Simulation summary

Task: estimate the r2SCAN result for orthorhombic cadmium carbonate (Pnma, orthorhombic).
Answer: mean atomic volume 10.8 Å³ per atom
In the lab, CdCO3 (R-3c) shows a volume of 11.39 Å³/atom (diffraction).

Task: estimate the r2SCAN+rVV10 result for tetragonal BaThZn4Si4 (P4/mmm, tetragonal).
Answer: mean atomic volume 19.9 Å³ per atom

Q: What does PBE give for C40 tantalum digermanide?
A: The mean atomic volume is 16.4 Å³ per atom.
Measurements on it find a volume of 15.79 Å³/atom (diffraction).

Q: What does r2SCAN give for hexagonal ScOs3B4 (P63/m, hexagonal)?
A: The mean atomic volume is 10.6 Å³ per atom.
In experiments on ScOs3B4 (Cmcm), the volume is 10.68 Å³/atom (diffraction).

Task: estimate the r2SCAN result for hexagonal BaRu2O6 (P63/mmc, hexagonal).
Answer: mean atomic volume 14.4 Å³ per atom

Q: What does PBE give for trigonal Rb4Fe4O7Cl2 (P-3, trigonal)?
A: The mean atomic volume is 22.3 Å³ per atom.

Task: estimate the PBE result for orthorhombic Ba2Bi3 (Pmmm, orthorhombic).
Answer: mean atomic volume 40.8 Å³ per atom
Experiment gives Ba2Bi3 (Immm) a volume of 38.43 Å³/atom (293 K, diffraction).

Task: estimate the HSEsol result for hexagonal NaCuS (P63/mmc, hexagonal).
Answer: mean atomic volume 17.4 Å³ per atom